Computed values

formula  space group  system  expt.  theory  average volume per atom [Å^3/atom]
monoclinic SrSbO2Cl  P2_1/m  -  -  HSE  21.6
tetragonal HfZrSi2Se8  I-4  -  -  PET-OMAD-S (machine-learned potential)  21.5
tetragonal Sc6Ru4FeCo  P4/mmm  2/2 superlattice  -  GGA-PBEsol  15.6
orthorhombic NbVReMoB4  Amm2  2/2 superlattice  -  r²SCAN  10.1
monoclinic ZrSnSSe3  Cm  -  -  HSE06+D3(BJ)  23.9
Sc2Cu4Al3Ga3  P6/mmm  2 + 2 superlattice  -  GGA-PBEsol  15.3
tetragonal Zr2CN  P4/mmm  1/1 superlattice  -  HSE03  12.4
MgZrNi4  F-43m  -  -  r²SCAN  13.1
3R-AgGaO2  -  -  AgGaO2 (Pna21): volume 13.59 Å³/atom (293 K, diffraction)  HSE  12.1
tetragonal Nb2Fe  I4/mcm  -  -  r²SCAN  15.5
SrNiS3  P63/mmc  -  -  MACE-MPA-0 (machine-learned potential)  20.2
monoclinic Ni6CuAu  P2/c  2/2 superlattice  -  GGA-PBEsol  11.4